Simulation summary

With GGA-PBE, we obtain for the (010) surface of Ti6CN5 (C2/m) (9.0 Å film) a WF of 3.10 eV.

With GGA-PBEsol, we obtain for the GaInLi3 (11-20) surface (R3m) (6.8 Å film) a WF of 3.91 eV.

Calculations on the half-Heusler AuScSn (1 1 0) surface (16.1 Å film) with GGA-PBE yield a WF of 4.07 eV.

With GGA-PBEsol, we obtain for the Ag2AlSc (1 1 0) surface (Fm-3m) (6.9 Å film) a WF of 4.05 eV.

Calculations on the C3Ta2V (10-10) surface (P-3m1) (8.1 Å film) with GGA-PBE yield a WF of 4.17 eV.

Calculations on the (100) surface of TaNbN2 (Imm2) (8.9 Å film) with GGA-PBE yield a WF of 4.26 eV.

With GGA-PBEsol, we obtain for the rock-salt scandium monoselenide (0 0 1) surface (Fm-3m) (10.9 Å film) a WF of 3.35 eV.

Calculations on the Al2Nb3Ru6Ti (10-10) surface (P-3m1) (7.5 Å film) with rev-vdW-DF2 yield a WF of 4.24 eV.

With revPBE+D3, we obtain for a (110)-oriented slab of aluminum arsenide (about 14 Å thick, with N for the outermost As) a WF of 4.58 eV.

Calculations on a sheet of RuOCl2 (under -1% of biaxial strain in its plane) with GGA-PBE yield a WF of 5.63 eV.

With GGA-PBE, we obtain for the Al2CoCu (1 1 0) surface (P4/mmm) (8.2 Å film) a WF of 4.68 eV.

When Zr (P63/mmc) is measured, the work function is 4.05 eV (photoelectric measurement). With r²SCAN, we obtain for the alpha-zirconium (0001) surface (7.8 Å film) a WF of 4.26 eV.

With GGA-PBEsol, we obtain for the (110) surface of Fe2CoNi (P4/mmm) (6.1 Å film) a WF of 4.92 eV.

Calculations on the CGeSi2 (11-20) surface (P3m1) (5.2 Å film) with PBE+D3(BJ) yield a WF of 5.07 eV.

With GGA-PBEsol, we obtain for the (001) surface of CdIn2 (C2/m) (7.6 Å film) a WF of 4.11 eV.

Calculations on neutral antisite As on the Se sublattice (As_{Se}) (next to 1 Sb) in a sheet of As2Sb2Se3Te3 (30-atom cell) with GGA-PBE (remark: doubtful) yield a WF of 4.85 eV.